First-principles data

As measured, unstrained HgI (I4/mmm) has a volume of 34.92 Å³/atom (150 K, diffraction). Within r²SCAN+D3(BJ), moschelite (mercurous iodide) (I4/mmm) (uniaxially strained by +0.75% along [100]) is found to have an atomic volume of 35.9 Å³ per atom. Ag2NiSn (P4/nmm) (-4.5% biaxial strain in the (001) plane, other dimensions held) was studied in GGA-PBEsol, where its average nearest-neighbor distance equals 2.631 angstrom, its minimum distance from Ag to its nearest neighbors equals 2.630 angstrom and its distance from Ag to its farthest first-shell neighbor equals 3.279 angstrom. Within r²SCAN, a nanosheet of Re₂S₃Se (remark: doubtful) is found to have an electron work function of 4.74 eV. Within GGA-PBEsol, Al₄NiPt₂Co (Amm2) (+3% equibiaxial strain in (001)) is found to have a distance from Al to its farthest first-shell neighbor of 3.108 angstrom and a strain component in the direction normal to (001) of -2.945 %. In experiments on unstrained In2Au4Rb (I4/mcm), a = 8.835, c = 8.274 Å (293 K, diffraction). In₂Au₄Rb (I4/mcm) (uniaxially strained by +1.6% along [001]) was studied in r²SCAN, where its unit-cell parameter a equals 8.911 angstrom, its lattice constant c equals 8.397 angstrom, its theoretical density equals 10.99 g/cc, its average nearest-neighbor distance equals 2.880 angstrom, its minimum distance from In to its nearest neighbors equals 2.819 angstrom and its distance from In to its farthest first-shell neighbor equals 2.960 angstrom. Zn₃Cd₂Mg₃O₈ (P3m1) (uniaxially strained by +1.5% along [11̄00]) was studied in MACE-MPA-0 (machine-learned potential), where its strain energy per atom equals 0.893 meV per atom and its longitudinal stress in uniaxial tension (+) or compression (−) equals 1.445 GPa. Within GGA-PBEsol, Pb3Ge2Te5 (R-3m) (-2% biaxial strain in the (10-10) plane) is found to have a strain energy per atom of 7.085 meV per atom and an average of the two in-plane principal stresses (tension taken as positive) of -1.874 GPa. Within PBE+U, Fe₅Li₂Na₆O₁₀ (Cm) is found to have a largest atomic spin magnetic moment of 3.710 Bohr magnetons. rutile hafnium oxide (P4₂/mnm) (Imma input geometry) was studied in r²SCAN, where its energy relative to the Pa3̄ phase equals -114.8 meV per atom. Mo₃TaTi₂ (Cmmm) ((001) plane strained biaxially by +2%, remaining dimensions unchanged) was studied in EAM (force field), where its strain energy per atom equals 17.33 meV per atom and its average of the two in-plane principal stresses (tension taken as positive) equals 7.965 GPa. CrLa₂CaO₆ (R3̄) was studied in LAK, where its magnetic moment equals 0.20 μB per atom. Within GGA-PBE, BaSrHfSnO6 (F-43m) is found to have a theoretical density of 7.163 g/cc, an average nearest-neighbor distance of 2.247 angstrom, a unit-cell parameter a of 8.307 angstrom and a ⟨dNN⟩ (Sn site, 6-fold coordination) of 2.080 angstrom.